TaMoNiPt (Pmmm) by r²SCAN+rVV10 -> volume 15 Å³ per atom
HfRuBr6 (P-31m) by DFT-LDA -> volume 26 Å³ per atom
FePt (Pmma) by GGA-PBEsol -> volume 13 Å³ per atom; vs experiment: FePt (P4/mmm): volume 13.80 Å³/atom (diffraction)
PtCu2Al2 (Cm) by r²SCAN+rVV10+SOC -> volume 13 Å³ per atom
La6N2O2Se3S (Cm) by SevenNet-0 (machine-learned potential) -> volume 24 Å³ per atom
Ta2W2Mo (I4mm), +3% strain applied along the [100] axis by r²SCAN -> volume 17 Å³ per atom
ordered BaZn2Al0.5Ga0.5Pb (Amm2) by HSE -> volume 25 Å³ per atom
Nb4CN (P-3m1) by HSE -> volume 14 Å³ per atom
GaAlB2Sb4 (Pmm2), +3% biaxial strain in the (001) plane by PBE0+SOC -> volume 24 Å³ per atom
Li2MgCd (Fm-3m) by GGA-PBEsol -> volume 18 Å³ per atom
body-centered cubic lead by r²SCAN -> volume 31 Å³ per atom; vs experiment: Pb (Fm-3m): volume 30.32 Å³/atom (diffraction)
Sr2SnPbSi (Pm) by PET-MAD-S 1.6 (machine-learned potential) -> volume 31 Å³ per atom
TeSe2 (C2) by r²SCAN+D3(BJ) -> volume 29 Å³ per atom
BaAg2O2 (I41/amd) by PBEsol+U -> volume 18 Å³ per atom
VPd2 (Immm), -0.8% strain applied along the [001] axis by mBEEF -> volume 14 Å³ per atom; vs experiment: unstrained VPd2 (Immm): volume 14.18 Å³/atom (diffraction)
SbTeI (P3m1) by PET-OMat-S+D3(BJ) (machine-learned potential) -> volume 35 Å³ per atom; vs experiment: SbTeI (C2/m): volume 34.63 Å³/atom (diffraction)
Li2MgSnSe4 (P2/m) by GGA-PBEsol -> volume 20 Å³ per atom
Y3Sc5O4 (C2) by r²SCAN -> volume 17 Å³ per atom
MgSbO2F (P21/m), +1% strain applied along the [001] axis by rVV10 -> volume 14 Å³ per atom
cadmium oxide (Fm-3m) by GGA-PBEsol -> volume 13 Å³ per atom; vs experiment: volume 12.95 Å³/atom (diffraction)
ordered MoSb0.5P0.5 (Pmn21) by r²SCAN+SOC -> volume 17 Å³ per atom
ZrNbAl4 (F-43m) by r²SCAN -> volume 17 Å³ per atom
YLu3Zr2P6 (Amm2), -1.5% (010) biaxial strain by r²SCAN -> volume 20 Å³ per atom
SrO2 (Immm), at 5 GPa by HSE -> volume 14 Å³ per atom; vs experiment: SrO2 (I4/mmm) at ambient pressure: volume 13.76 Å³/atom (diffraction)